Calculated properties

[WC] ordered Mg0.625Cd0.375Se in P222, on the lattice of Mg5Cd3S8: theoretical direct band gap = 2.284 eV
[rev-vdW-DF2] Ge2 Sc2 Te5 in P-3m1, -0.8% biaxial strain in the (10-10) plane: c lattice constant = 16.92 Å, D_calc = 5.713 g/cm³, mean nearest-neighbour (NN) spacing = 2.908 Å, shortest center-to-vertex distance in the Ge coordination polyhedron = 2.954 Å, longest Ge bond length in the first coordination shell = 2.989 Å, ε⊥ (normal to the (10-10) plane) = 0.427 %
[B3LYP] Ba2 O6 Sc1 Ta1 in Pmm2, -3% biaxial strain in the (010) plane, other dimensions held: theoretical band gap = 2.68 eV [experiment: unstrained Ba2 O6 Sc1 Ta1 (Fm-3m): band gap 4.66 eV (powder, diffuse reflectance)]
[PET-OMat-S (machine-learned potential)] Ba2 S6 Sb1 Ta1 in R-3: average volume per atom = 25.8 Å³ per atom
[DFT-PBEsol] GeSi2O6 in C2, +1% biaxial strain in the (001) plane: theoretical direct band gap = 4.653 eV
[PET-OMat-S+D3(BJ) (machine-learned potential)] ordered Hf0.5Zr0.5Se2 in I-4m2, -3% uniaxial strain along [001]: lowest Γ-point phonon frequency excluding acoustic modes (imaginary reported as negative) = 34.90 cm⁻¹
[DFT-PBEsol] W2Ta3 in Fmmm, -3% uniaxial strain along [100]: average volume per atom = 16.6 Å³ per atom
[SevenNet-0 (machine-learned potential)] β-Sn3N4 (remark: without LO-TO splitting): maximum zone-center phonon frequency (no LO-TO splitting) = 704 cm⁻¹
[Stillinger-Weber (force field)] CdZnTe2 in R3m: average volume per atom = 31.0 Å³ per atom
[SevenNet-0 (machine-learned potential)] Al1 Ca1 La1 O6 Ti1 in F-43m: lowest Γ-point phonon frequency excluding acoustic modes (imaginary reported as negative) = -169.0 cm⁻¹
[PET-OMat-S (machine-learned potential)] Ag3 Cs1 O2 in P-3m1: average volume per atom = 27.6 Å³ per atom
[DFT-PBE] SrV2Hg2 in C2/m: a = 9.970 Å, length of lattice vector b = 5.402 Å, c lattice constant = 9.692 Å, β (conventional cell) = 117.1 degrees
[DFT-PBE] CaSrTi2O6 in Amm2, -3% biaxial strain in the (001) plane: theoretical band gap = 2.23 eV
[DFT (LDA)] Ge1 Pb1 Sn2 in P3m1: electronic DOS in a window of about ±0.2 eV centered on the Fermi energy = 0.220 states/eV per atom, Fermi velocity averaged over the Fermi surface = 4.123 10⁵ m/s
[DFT-PBEsol] Cs1 H2 Li1 O2 in Pm: directionally averaged hole effective mass (harmonic mean) = 1.447 mₑ
[DFT-PBE] Ge2 Hf1 O6 Ti1 in Fm-3m, on the lattice of Sn2HfTiO6: electron band mass = 0.29 mₑ